Computed values

1. MgZn2Se3 (P3m1): MACE-MPA-0 (machine-learned potential) average volume per atom 24.9 A^3/atom
2. Ba2ZrTiO6 (P4/mmm): PBEsol average volume per atom 13.7 A^3/atom
3. GaInAsSb (R3m), uniaxial strain ε = +4.5% along [0001]: PBEsol+D3(BJ) average volume per atom 28.2 A^3/atom
4. YCd4PO4 (P4/mmm): r²SCAN average volume per atom 16.4 A^3/atom
5. PbZnSeTe (Pmm2): PBE+D3(BJ) average volume per atom 29.2 A^3/atom
6. cubic potassium cadmium trifluoride (Pm-3m), under 3 GPa pressure: r²SCAN average volume per atom 16.2 A^3/atom; vs lab value: KCdF3 (Pnma) at ambient pressure: volume 16.13 Å³/atom (diffraction)
7. bcc molybdenum, under 1.5 GPa pressure: LAK average volume per atom 16.3 A^3/atom; vs lab value: Mo (Im-3m) at ambient pressure: volume 15.58 Å³/atom (diffraction)
8. InGaPSb (Pmm2), ε_biax = -2.4% in the (001) plane: PBEsol average volume per atom 26.2 A^3/atom
9. ordered In0.5Sc0.5N (R3m): PET-MAD-S 1.6+D3(BJ) (machine-learned potential) average volume per atom 14.9 A^3/atom
10. Sr2IrVO6 (I4/m): PET-OMAD-S+D3(BJ) (machine-learned potential) average volume per atom 11.3 A^3/atom
11. In2GaNSb2 (Imm2): PET-OMat-S (machine-learned potential) (remark: doubtful: it relaxed to a cell whose proportions differ from the given one's by over 8%) average volume per atom 25.2 A^3/atom
12. TiVWN3 (P3m1): PBE average volume per atom 9.5 A^3/atom
13. Zn2MnGe2 (Imm2): PBEsol average volume per atom 16.7 A^3/atom
14. RuRh (P2/m), +0.75% biaxial strain in the (010) plane: PBE average volume per atom 14.1 A^3/atom
15. In5P3As2 (R3m): PW91 average volume per atom 28.1 A^3/atom
16. silver indium ditelluride (R-3m): SevenNet-l3i5 (machine-learned potential) average volume per atom 27.8 A^3/atom; vs lab value: AgInTe2 (I-42d): volume 33.02 Å³/atom (diffraction)